Simulation summary

* Zn2AuAgZr2 (P-6m2): PET-MAD-S 1.6 (machine-learned potential) formation energy -0.35 eV per atom
* CuZnBa4O6 (C2/m): SevenNet-l3i5 (machine-learned potential) formation energy -2.03 eV per atom
* GeSb2Se4 (R-3m): SCAN (remark: doubtful: it includes the strain energy of another functional's geometry) formation energy -0.22 eV per atom
* BiLaBa2O6 (C2/m): MACE-MPA-0 (machine-learned potential) formation energy -2.54 eV per atom
* NbCsRb2O4 (I-42m): SevenNet-0 (machine-learned potential) formation energy -2.15 eV per atom
* ZnPb6S2Se5 (R3m): HSE06 hybrid DFT formation energy -0.47 eV per atom
* RuV (Cmmm): SevenNet-l3i5 (machine-learned potential) (remark: doubtful) formation energy -0.23 eV per atom
* InBPAs (Pmm2): PET-MAD-S 1.6 (machine-learned potential) formation energy 0.02 eV per atom
* Hf3Se4Te2 (C2/m): rVV10 formation energy -1.10 eV per atom
* Pd3Pt (Pmm2): HSE06 hybrid DFT (remark: doubtful) formation energy 0.00 eV per atom
* CdPdRhSc (F-43m): DFT-LDA formation energy -0.71 eV per atom
* RePtMo2S8 (P-6m2): MACE-MPA-0 (machine-learned potential) (remark: doubtful: it includes the strain energy of another functional's geometry) formation energy -0.46 eV per atom
* PtHfSi (Pnma): LAK (remark: doubtful: it includes the strain energy of another functional's geometry) formation energy -1.12 eV per atom
* Hf2TiSeS5 (Cm): r2SCAN+D3(BJ) formation energy -1.72 eV per atom
* Al3BP3N (Pmm2): DFT-LDA formation energy -0.50 eV per atom
* Au4PdSr (P-6m2): SCAN+rVV10 formation energy -0.57 eV per atom
* CaRb2Cl4 (I4/mmm): vdW-DF-cx formation energy -2.59 eV per atom
* Bi2ScAsSe4Te2 (Cm): r2SCAN+D3(BJ) formation energy -0.60 eV per atom
* In2Al4P5As (P3m1): PBEsol+D3(BJ) (remark: doubtful: it includes the strain energy of another functional's geometry) formation energy -0.35 eV per atom
* MnRuRhGe (F-43m): vdW-DF2 formation energy -0.17 eV per atom
* AlTl2AgF6 (Fm-3m): DFT-LDA formation energy -2.58 eV per atom
* L12 SnPt3: DFT (PBEsol) formation energy -0.40 eV per atom [expt.: formation enthalpy = -200 kJ/mol (give or take 0.022, at 298 K, by direct calorimetry)]
* TaTi2CN2 (Imm2): optPBE-vdW formation energy -1.41 eV per atom
* Co4IrTi (F-43m): RPA@PBEsol (remark: doubtful: it includes the strain energy of another functional's geometry) formation energy -0.21 eV per atom
* MgZnS2 (R3m): PBEsol+D3(BJ) (remark: doubtful: it includes the strain energy of another functional's geometry) formation energy -1.16 eV per atom
* PtGe3Se4Te4 (Cm): optB88-vdW (remark: doubtful: it includes the strain energy of another functional's geometry) formation energy -0.12 eV per atom
* Sr2KSbO (P4/mmm): DFT (PBEsol) formation energy -1.55 eV per atom
* ordered In0.8Al0.2P0.8As0.2 (I-4m2): DFT (PBEsol) formation energy -0.27 eV per atom
* In2Hf2N (R-3m): r2SCAN+SOC formation energy -0.90 eV per atom
* SnVS3Se (P3m1): r2SCAN+rVV10 formation energy -0.71 eV per atom
* thallous arsenate (P63): SevenNet-0 (machine-learned potential) formation energy -1.11 eV per atom
* MgGaIrCa (R3m): optB88-vdW formation energy -0.43 eV per atom